Simulation summary

With r2SCAN+rVV10, we obtain for InSb3Se6 in P21/m a phonon mean free path at 50% cumulative lattice thermal conductivity at room temperature (BTE, r2SCAN) of 13.3 nm, an isotopically pure average lattice thermal conductivity at room temperature (r2SCAN, BTE) of 1.05 W m⁻¹ K⁻¹, a 4-phonon to total scattering rate ratio for heat-carrying modes (phonon BTE, r2SCAN, 300 K) of 9.3 % and a max. principal κL (300 K, BTE, r2SCAN) of 1.99 W m⁻¹ K⁻¹.
With r2SCAN+rVV10, we obtain for the (01-13) face of LiSn2Te3 in No. 164 a work function of 4.6 eV.
With r2SCAN meta-GGA, we obtain for Tm3GeC in No. 63 a mean atomic volume of 21 Å³/atom.
With r2SCAN+rVV10, we obtain for the (10-14) face of As2SeS2 in No. 166 (remark: perhaps lowered by a distortion) a surface energy of 0.2 J/m2.
Calculations on CaZnO2 in No. 62 with r2SCAN meta-GGA yield a formation energy of -2.4 eV per atom.
Calculations on LaSnO in R-3m with HSE06 hybrid DFT yield a calculated Eg^dir of 0.94 eV, a calculated density of 6.48 g/cm³ and a decomposition energy (negative if stable) of 96 meV atom⁻¹.
Calculations on BaSn3 in No. 194 with r2SCAN meta-GGA yield a mean atomic volume of 32 Å³/atom. In the lab, it shows a volume of 30.93 Å³/atom (120 K, diffraction).
With r2SCAN+rVV10, we obtain for Zr5Ge2Sb2 in No. 63 a pressure coefficient of the highest zone-center phonon frequency of 3.26 cm⁻¹ per GPa, a mode Grüneisen parameter of the highest-frequency zone-center phonon of 1.46, a pressure slope dν/dP of the highest-wavenumber Raman band of 3.39 cm⁻¹ per GPa, a minimum Grüneisen parameter of zone-center modes above 50 cm⁻¹ of 0.87, a bulk modulus under hydrostatic pressure of 127 GPa and a highest zone-centre vibrational wavenumber excluding the longitudinal-optical (LO) shift of 284 1/cm.
Calculations on CaGeO3 wollastonite with HSE06 hybrid DFT yield a net magnetic moment μ of 0.0 μB/atom.
Calculations on In3TeSe3 in No. 12 with r2SCAN+rVV10 yield a bulk modulus of 37 GPa.
Calculations on the (110) face of Fe5Co24 in No. 217 with r2SCAN meta-GGA yield a work function of 4.6 eV.
Calculations on MgAuIn in No. 216 with r2SCAN meta-GGA yield a formation energy of -0.5 eV per atom.